ZnMgSe2 (No. 160) by MACE-MPA-0+D3(BJ) (machine-learned potential) -> energy of formation -1.0 eV per atom
hübnerite (manganese tungsten oxide), in the ferromagnetic phase by LDA (VWN)+U -> net moment 0.8 μB per atom
Ba3Zn2As4 (C2/m) by DFT-PBE -> volume 29 Å³ per atom [lab value: volume 28.08 Å³/atom (296 K, diffraction)]
CoMnB2 (No. 31), -0.5% strain applied along the [100] axis by DFT (LDA) -> calculated band gap 0.0 eV
Sn2Si4C3Ge3 (No. 156) by PET-OMAD-S (machine-learned potential) (remark: without LO-TO splitting) -> top optical phonon 730 cm⁻¹
Ge3Si (No. 166) by DFT-PBE (remark: doubtful: the gap is so narrow that the bands may be inverted) -> hole mass (harmonic mean over directions) 0.051 m_e
AlRhCo (No. 47) by SevenNet-0 (machine-learned potential) -> energy of formation -0.1 eV per atom
MoW3S3Se5 (No. 156), -3% strain applied along the [11-20] axis by GLLB-SC -> calculated smallest direct gap 1.556 eV